Calculated properties

We ran vdW-DF-cx on ordered WS₁.₂₅Te₀.₇₅ (P3m1, no. 156) and found that its E_f is -0.57 eV atom⁻¹.
We ran DFT-PBE on RuCoAl (I4mm, no. 107) and found that its E_f is -0.28 eV atom⁻¹.
When Mg2Si (Fm-3m) is calculated with SevenNet-l3i5 (machine-learned potential), the E_f is -0.10 eV atom⁻¹. Experiment gives Mg2Si (Fm-3m) a formation enthalpy of -67 kJ/mol.
When ordered In₀.₅Ga₀.₅As (Cm, no. 8) (Cm order with 44% unlike pairs) is calculated with DFT (r2SCAN), the E_f is -0.39 eV atom⁻¹.
We ran DFT-PBE on In₆PAs₅ (P3m1, no. 156) and found that its E_f is -0.23 eV atom⁻¹.
When ZrHf3O8 (C222) is calculated with SevenNet-l3i5+D3(BJ) (machine-learned potential), the E_f is -3.53 eV atom⁻¹.
We ran r²SCAN+rVV10 on AlB₅N₄Sb₂ (P3m1, no. 156) and found that its E_f is 0.37 eV atom⁻¹.
We ran DFT-PBEsol on W3MoO12 (P4mm) and found that its E_f is -2.13 eV atom⁻¹.